Computed values

Within r²SCAN, the Au_Ag defect in Sn₃AgZr₅ [P6₃/mcm] (1 in 4) is found to have a substitution energy of -0.93 eV. Within BEEF-vdW, Mg₂SrAs₂ (101̄1) [P3̄m1] (6.8 Å film) is found to have an electron affinity of 2.75 eV. PdPt₂Fe₃ [P4/mmm] was studied in HSE, where its calculated band gap equals 0.00 eV. La₂InScSe₆ [Pm] was studied in rev-vdW-DF2 (remark: doubtful: it includes the strain energy of another functional's geometry), where its formation energy equals -1.50 eV per atom. Within GGA-PBEsol, Nb2As3 [C2/m] is found to have a density of states within about 0.4 eV of the Fermi level of 0.499 states/eV per atom. The In_Pt⁰ defect in In₃PtSc₄ [P4/mmm] (32-atom cell) was studied in r²SCAN+SOC, where its density of states within about 0.4 eV of the Fermi level equals 0.761 states/eV per atom. A sheet of TaMo3Se8 [Pm] (2 layers) was studied in r²SCAN, where its density of states within about 0.2 eV of the Fermi level equals 0.340 states/eV per atom. The Ga_Cu defect (site 2 of 2) in enargite-type Cu₃SbS₄ (1 in 12) was studied in r²SCAN, where its substitution energy equals -0.63 eV. The Ir_Co defect in Co₂B [I4/mcm] (1 in 16) was studied in PBEsol+DMFT, where its largest lasting moment of a d shell in the paramagnet equals 0.536 μB and its largest instantaneous moment of a d shell equals 1.519 μB. La₂SSe₂ [Cmcm] was studied in GGA-PBEsol, where its volume equals 27.6 Å³ per atom. Within HSE, Bi₂SrO₆ (101̄1) [P6₃/mcm] (6.6 Å film) is found to have a calculated smallest direct gap of 2.532 eV. Within r²SCAN, In₃PtPd₂Ti₃ [P6̄2m] is found to have a transverse speed of sound in a polycrystal of 2.362 km/s and an elastic Debye temperature of 303.2 K. Within HSE, Al₂Fe₃ (010) [Fdd2] (6.1 Å film) (remark: doubtful: it includes the strain energy of another functional's geometry) is found to have a surface energy of 1.90 J/m². Within HSE, the Snᵢ⁰ defect in SnZrBa₂O₆ [P4/mmm] (30-atom cell, from the pure elements) (remark: doubtful: it includes the strain energy of another functional's geometry) is found to have a formation energy of 9.23 eV. In substituting for Au in Sc2AuAg3 [P4mm] (1 in 4) was studied in HSE, where its density of states within about 0.4 eV of the Fermi level equals 0.239 states/eV per atom. Within HSE, AgRuScY (110) [P4mm] (9.3 Å film) (remark: doubtful: it includes the strain energy of another functional's geometry) is found to have a surface energy of 1.41 J/m². ScNbSi [P4/nmm] was studied in PET-OMat-S (machine-learned potential), where its formation energy equals -0.64 eV per atom. ZnSc₂ (100) [I4/mmm] (8.1 Å film) was studied in HSE, where its work function equals 3.32 eV. Within GGA-PBEsol, a neutral Rh-on-Ni antisite in HfIrRhNi [Pmmm] (32-atom cell, from the pure elements) is found to have a formation energy of -0.30 eV. The Cᵢ⁰ defect in CuIr₂Zr [P4/mmm] (32-atom cell, from the pure elements) was studied in HSE (remark: doubtful: it includes the strain energy of another functional's geometry), where its formation energy equals -0.62 eV. CrNb₄N₅ (100) [I4/m] (10.3 Å film) was studied in GGA-PBEsol (remark: doubtful), where its density of states within about 0.2 eV of the Fermi level equals 0.451 states/eV per atom. Sr₂BaTeS₂ [Cc] was studied in HSE, where its calculated band gap equals 2.75 eV. Within sX-LDA, InBa₂O₃F [P4/nmm] is found to have a calculated band gap of 3.29 eV. In experiments on it, the band gap is 4.28 eV (powder, diffuse reflectance). Within OFR2, the P_Te defect (site 3 of 3) in MoZrSeTe₃ [P3m1] (1 in 12) is found to have a density of states within about 0.4 eV of the Fermi level of 0.338 states/eV per atom. Within HSE06+D3, a sheet of Bi2In3SbTe9 [Cm] (1 layer) is found to have a calculated band gap of 0.65 eV. ordered EuSe₀.₅S₁.₅ [Imm2] was studied in GGA-PBEsol, where its mean distance from S to its nearest neighbour equals 2.569 Å. Within r²SCAN, the (11-20) surface of MnCo3 [P-6m2] (7.3 Å film) is found to have a net magnetic moment of 2.31 μB per atom. Within r²SCAN, the Be_Mn defect in L12 Ni₃Mn [Pm3̄m] (1 in 8) is found to have a density of states within about 0.4 eV of the Fermi level of 0.659 states/eV per atom, a spin polarisation near the Fermi level of -30.26 %, a net spin moment of the cell of 39.76 μB and a largest spin moment on one atom of 3.638 μB. Within HISS, ilmenite-type TiZnO₃ (101̄1) [R3̄] (12.5 Å film) is found to have an ionization potential of 8.39 eV. Within r²SCAN, a (110) thin film of In₂Te (about 12 Å thick, with Ag for the outermost In) is found to have a density of states within about 0.2 eV of the Fermi level of 0.153 states/eV per atom. Zn₃BeS₄ [I4̄2m] was studied in PET-OMat-S (machine-learned potential), where its shear modulus (Hill average) equals 40.12 GPa, its Young's modulus (Hill average) equals 102.1 GPa, its elastic constant C11 equals 110.3 GPa, its elastic constant C12 equals 57.21 GPa, its elastic constant C13 equals 57.11 GPa and its elastic constant C33 equals 108.6 GPa. CoMn₂V (110) [Fm3̄m] (6.0 Å film) was studied in MS-PBEl (remark: doubtful), where its work function equals 4.41 eV.